{"formula": "Cs3TaSe2Po2", "sg": "Fmm2, #42", "xc": "optB88-vdW", "volume [Å³/atom]": 46.7}
{"formula": "gamma'-MoC", "sg": "P63/mmc", "case": "at 12 GPa", "xc": "hybrid DFT (HSE06)", "volume [Å³/atom]": 9.9}
{"formula": "In4GaPAs4", "sg": "Imm2, #44", "xc": "DFT (LDA)", "remark": "doubtful: it includes the strain energy of another functional's geometry", "formation energy [eV/atom]": -0.21}
{"formula": "InAl5N6", "sg": "P31m, #157", "xc": "DFT (r2SCAN)", "static dielectric constant": 8.9}
{"formula": "CdO", "sg": "R3m", "case": "-2% uniaxial strain along [0001]", "xc": "hybrid DFT (HSE06)", "volume [Å³/atom]": 16.2, "measured": "unstrained CdO (Fm-3m): volume 12.95 Å³/atom (diffraction)"}
{"formula": "K2RbOBr", "sg": "P4/mmm", "xc": "hybrid DFT (HSE06)", "calculated smallest direct gap [eV]": 1.805}
{"formula": "V4WC4", "sg": "I4/m", "xc": "DFT-PBEsol", "remark": "without LO-TO splitting", "highest zone-center phonon [cm-1]": 737}
{"formula": "CaCdO2", "sg": "R-3m, #166", "xc": "DFT (r2SCAN)", "lowest optical phonon at the zone centre (negative if imaginary) [cm⁻¹]": 133.6, "mean electronic relative permittivity": 4.260, "lattice thermal conductivity across the c axis at 300 K [W/(m K)]": 10.00, "long-wavelength refractive index (mean over directions)": 2.064, "birefringence (extraordinary less ordinary index)": -0.041}